Simulation summary

At the DFT-PBEsol level, ZnSnGeO5 in C2/c shows a ΔH_f of -1.7 eV/atom.
At the DFT (LDA) level, a (110) slab of monoclinic AlNbO4 in C2/m (7.2 Å film) shows an ionization potential (IP) of 7.5 eV.
At the DFT-HSE06 level, gallium-site cadmium (site 2 of 5) in Y2PdGa7 in P-4m2 (1 in 28) shows a density of states N(E) averaged over approximately E_F ± 0.4 eV of 0.239 states/eV per atom.
According to DFT-r2SCAN, a neutral Rh vacancy in SrPdRhGe2 in P4/nmm (30-atom cell) has an average outward breathing displacement of the defect's nearest neighbours of -0.065 Å and a greatest distance moved by any host atom of 0.115 Å.
At the PET-OMAD-S (machine-learned potential) level, Sr2Ca2Mg in I4/mmm shows a bulk modulus of 16 GPa.
According to DFT-PBEsol, MgZn2P2 in P-3m1 has a ΔH_f of -0.4 eV/atom.
At the DFT-PBEsol level, hexagonal ZrO in P-62m shows a mean atomic volume of 13 A^3/atom. Experimentally, ZrO (Fm-3m) has a volume of 12.33 Å³/atom (diffraction).
At the SevenNet-l3i5 (machine-learned potential) level, boron-site platinum in cubic BAs in F-43m (1 in 27) shows a substitution energy of 1.1 eV.
According to SOGGA, a neutral rhodium vacancy in Ca2RhPt3 in R-3m (24-atom cell, from the pure elements) (remark: doubtful: it includes the strain energy of another functional's geometry) has an E_form of 1.6 eV.
At the DFT-PBEsol level, a (110) slab of Sr4Ca3 (about 10 Å thick ({110} on the underlying cubic axes), with Ba for the outermost Ca) shows an average nearest-neighbor distance of 3.876 Å, a z_max − z_min of the atomic positions of 6.878 Å and a distance from a substituent to the closest unsubstituted atom of the slab of 3.926 Å.
At the DFT-r2SCAN level, a (101) slab of SrCoZnP in P4/nmm (10.6 Å film) shows a work function of 3.3 eV.
According to DFT-HSE06, BaAu2GaAl in I-4m2 has a density of states N(E) averaged over approximately E_F ± 0.2 eV of 0.456 states/eV per atom.